compound, space group, theory, remark, result, experiment
Y₅Os₂O₁₂, No. 12, r²SCAN, -, largest atomic magnetic moment 0.70 Bohr magnetons; saturation magnetisation μ_0M_s 0.00 T; magnetic energy difference ΔE = E_other − E_FM (lowest-energy other order) -27 meV per magnetic atom, -
V₃Ni₄As₄, No. 6, r²SCAN, -, largest atomic magnetic moment 1.73 Bohr magnetons; saturation magnetisation μ_0M_s 0.12 T; abs(P(E_F)) 6 %; magnetic energy difference ΔE = E_other − E_FM (lowest-energy other order) -28 meV per magnetic atom, -
discandium carbide (Sc₂C), No. 164, r2SCAN+D4, -, largest atomic magnetic moment 0.10 Bohr magnetons; saturation magnetisation μ_0M_s 0.00 T; abs(P(E_F)) 0.00 %; magnetic energy difference ΔE = E_other − E_FM (lowest-energy other order) -26 meV per magnetic atom, -
Ca₂₄Ru₅VO₃₆, No. 147, HSE06, the magnetic order is undecided, largest atomic magnetic moment 1.20 Bohr magnetons; saturation magnetisation μ_0M_s 0.04 T; magnetic energy difference ΔE = E_other − E_FM (lowest-energy other order) -5 meV per magnetic atom, -
Ti5Ga3, P63/mcm, r2SCAN+rVV10, -, largest atomic magnetic moment 0.46 Bohr magnetons; saturation magnetisation μ_0M_s 0.16 T; abs(P(E_F)) 42 %; magnetic energy difference ΔE = E_other − E_FM (lowest-energy other order) 7 meV per magnetic atom, -
La₅Sn₄, No. 62, r²SCAN, the magnetic order is undecided, largest atomic magnetic moment 0.13 Bohr magnetons; saturation magnetisation μ_0M_s 0.03 T; abs(P(E_F)) 24 %, -
rhombohedral Gd₂Co₇, -, r²SCAN, -, largest atomic magnetic moment 7.38 Bohr magnetons; saturation magnetisation μ_0M_s 0.38 T; abs(P(E_F)) 68 %; magnetic energy difference ΔE = E_other − E_FM (lowest-energy other order) -81 meV per magnetic atom, "Gd2Co7 (phase not stated): saturation moment per atom 0.267 μB (4.2 K, crystalline compound)"
RuSb3O7, C2, r2SCAN+rVV10, the magnetic order is undecided, largest atomic magnetic moment 0.57 Bohr magnetons; saturation magnetisation μ_0M_s 0.08 T, -
La₂Zr₂N₃, No. 12, r²SCAN, -, largest atomic magnetic moment 0.12 Bohr magnetons; saturation magnetisation μ_0M_s 0.00 T; abs(P(E_F)) 0.00 %, -
Y₅Mo₂O₁₂, No. 5, r2SCAN+U+rVV10, -, largest atomic magnetic moment 0.68 Bohr magnetons; saturation magnetisation μ_0M_s 0.05 T; magnetic energy difference ΔE = E_other − E_FM (lowest-energy other order) 107 meV per magnetic atom, -
MnNi₄Ga₃, No. 123, r²SCAN, -, largest atomic magnetic moment 3.73 Bohr magnetons; saturation magnetisation μ_0M_s 0.00 T; abs(P(E_F)) 0.00 %; magnetic energy difference ΔE = E_other − E_FM (lowest-energy other order) -11 meV per magnetic atom, -
LaMn₂Ge₂, No. 139, r²SCAN, -, largest atomic magnetic moment 3.73 Bohr magnetons; saturation magnetisation μ_0M_s 0.00 T; abs(P(E_F)) 0.00 %; magnetic energy difference ΔE = E_other − E_FM (lowest-energy other order) -111 meV per magnetic atom, "ordered moment 3.13 μB (for Mn, roughly, the total of in-plane spiral and ferromagnetic components, at 28 K, by neutron diffraction, on a powder), net moment 0.624 μB/atom (roughly, the net moment of a noncollinear order, at 10 K, by SQUID magnetometry, on a single crystal)"
Al7VW12O48, P1, r²SCAN, -, largest atomic magnetic moment 1.45 Bohr magnetons; saturation magnetisation μ_0M_s 0.00 T; magnetic energy difference ΔE = E_other − E_FM (lowest-energy other order) -2 meV per magnetic atom, -
Li₅Mn₆O₁₂, No. 1, r²SCAN, -, largest atomic magnetic moment 3.20 Bohr magnetons; saturation magnetisation μ_0M_s 0.00 T; magnetic energy difference ΔE = E_other − E_FM (lowest-energy other order) -71 meV per magnetic atom, -
PtGe₂Si₂₁O₄₈, No. 5, r²SCAN, the magnetic order is undecided, largest atomic magnetic moment 0.68 Bohr magnetons; saturation magnetisation μ_0M_s 0.02 T; magnetic energy difference ΔE = E_other − E_FM (lowest-energy other order) 0.0 meV per magnetic atom, -
Ag8CoSn3Te4S8, Fmm2, r2SCAN+rVV10, -, largest atomic magnetic moment 2.19 Bohr magnetons; saturation magnetisation μ_0M_s 0.06 T; abs(P(E_F)) 76 %; magnetic energy difference ΔE = E_other − E_FM (lowest-energy other order) 11 meV per magnetic atom, -